Computed values

formula & space group & method & calculated electronic band gap [eV] & experiment \\
\hline
YbSiN$_{2}$ & P2$_{1}$/c, no. 14 & HSE06 & 2.76 & - \\
RbTa(AsO4)2 & C2/m & HSE06 & 4.78 & - \\
ordered Mg$_{2.5}$Zn$_{0.5}$In$_{4}$ & I$\bar{4}$, no. 82 & r2SCAN & 0.00 & - \\
Al$_{2}$Y$_{2}$Ge$_{2}$C & I4/mmm, no. 139 & HSE06 & 0.00 & - \\
C20H14 & P21 & r2SCAN+rVV10 & 2.15 & - \\
InZnCuTi & Pmmm, no. 47 & r2SCAN & 0.00 & - \\
MnBr$_{2}$ & P$\bar{3}$m1, no. 164 & HSE06 & 4.11 & MnBr2 (P-3m1): band gap 5.1 eV (film, 2 layers, 1.7 K, scanning tunnelling spectroscopy) \\
Rb2NaPBr6 & Fm-3m & HSE06 & 2.79 & - \\